First-principles data

According to DFT-LDA, YScAl$_2$O$_6$ in P$\bar{3}$m1, #164 has a hole mass (harmonic mean over directions) of 1.124 m_e.
According to r2SCAN meta-GGA, GePb$_7$ in P$\bar{4}$3m, #215 has a volume of 39.3 Å³/atom.
At the HSEsol level, Y$_3$Sc$_2$InN$_6$ in P2/m, #10 (ε_[100] = +1.5%, uniaxial) shows a computed band gap of 1.55 eV.
According to DFT (PBEsol), VW$_7$N$_8$ in P3m1, #156 (+1.5% axial strain along [0001] at fixed cross-section) has a mean distance to the nearest neighbour of 2.144 Å, a shortest distance from W to its first shell of neighbours of 2.144 Å and a longest distance from W to its first shell of neighbours of 2.223 Å.
At the r2SCAN meta-GGA level, SrAl$_2$HfO$_6$ in R32, #155 shows a volume of 10.2 Å³/atom.
At the revPBE level, Sc5InAlN7 in Cm (remark: doubtful: it includes the strain energy of another functional's geometry) shows a formation energy of -1.49 eV/atom.
According to DFT-LDA, rock-salt NbC in Fm-3m (-0.8% biaxial strain in the (001) plane) has a density of states within about 0.2 eV of the Fermi level of 0.352 states/eV per atom, a mean Fermi velocity of 8.318 10⁵ m/s, an energy relative to the unstrained cell of 3.780 meV/atom and a mean in-plane stress, positive in tension of -6.918 GPa.
According to DFT (PBEsol), Ni$_3$Cu$_4$ in I4/mmm, #139 has a magnetic moment of 0.11 μB/atom.
At the SevenNet-l3i5 (machine-learned potential) level, HfTi3VN5 in R3m shows a shear modulus (Hill average) of 115.2 GPa, a Young's modulus (Hill average) of 303.3 GPa, an elastic constant C11 of 411.2 GPa, an elastic constant C12 of 193.6 GPa, an elastic constant C13 of 212.6 GPa and an elastic constant C33 of 424.2 GPa.
At the MEAM (force field) level, γ-TiAl in P4/mmm (-1.2% biaxial strain in the (100) plane) shows an energy relative to the unstrained cell of 3.557 meV/atom and a mean in-plane stress, positive in tension of -2.856 GPa.
According to DFT (PBE), TiSiO$_4$ in Cmmm, #65 (ε_[001] = +1%, uniaxial) has an energy relative to the unstrained cell of 1.173 meV/atom and a uniaxial stress, positive in tension of 4.190 GPa.
According to DFT (PBEsol), Sr$_2$Ca$_2$As$_2$O in Cmm2, #35 (+1% isotropic strain within the (100) plane) has a volume of 24.9 Å³/atom.
At the DFT (PBE) level, Li$_2$NbBiO$_6$ in R3, #146 (ε$_{biax}$ = -1.5% in the (0001) plane, all other strains zero) shows an electron effective mass of 0.65 m_e.
At the GFN1-xTB (tight binding) level, SnSi$_3$C$_2$Ge$_2$ in Cm, #8 (+2% axial strain along [100] at fixed cross-section) shows a density of states within about 0.2 eV of the Fermi level of 0.052 states/eV per atom.
According to DFT (PBE), Si$_2$CGe in R3m, #160 (-0.8% isotropic strain within the (0001) plane) (remark: doubtful) has an energy relative to the unstrained cell of 0.282 meV/atom.
According to DFT (PBE), WMo2 in Fmmm (+1.5% biaxial strain in the (001) plane) has a lattice constant a of 3.217 Å, a lattice constant b of 4.549 Å, a lattice constant c of 13.29 Å, a density of 12.83 g/cm³, a mean distance to the nearest neighbour of 2.735 Å and a shortest distance from W to its first shell of neighbours of 2.739 Å.
At the LDA (VWN) level, c-HfO$_2$ shows a hole mass (harmonic mean over directions) of 0.714 m_e.
According to PET-OMAD-S (machine-learned potential), Hf$_2$Zr$_2$NbN$_5$ in I4/mmm, #139 (P = 10 GPa) has a volume of 11.0 Å³/atom.
At the HSEsol level, Bi$_2$AlFeO$_6$ in R3, #146 (ε_[0001] = -3%, uniaxial) (remark: not the ground state) shows a largest spin moment on one atom of 4.183 μB.
According to DFT (PBEsol), TaHfMoC3 in P3m1 has a density of states within about 0.2 eV of the Fermi level of 0.394 states/eV per atom.
In the lab, WMoS2Se2 (alloy, P63/mmc) shows an optical gap of 1.74 eV (nanostructure, UV-Vis absorbance). According to GW (G₀W₀@PBEsol), WMoS$_2$Se$_2$ in Cm, #8 (ε_[001] = +3.6%, uniaxial) has a computed band gap of 1.11 eV.
According to r2SCAN meta-GGA, MgVAsO$_6$ in Cm, #8 (P = 1.5 GPa) (remark: doubtful) has an electron effective mass of 2.80 m_e.
According to DFT (PBE), ScNbH$_2$ in Pmmm, #47 (ε_[100] = +2.4%, uniaxial) has a density of states within about 0.2 eV of the Fermi level of 0.487 states/eV per atom, a mean Fermi velocity of 3.059 10⁵ m/s, an energy relative to the unstrained cell of 4.075 meV/atom and a uniaxial stress, positive in tension of 4.594 GPa.
At the PW91 level, Ba2LaTaO6 in C2/m (-2% biaxial strain in the (001) plane) shows a volume of 16.2 Å³/atom.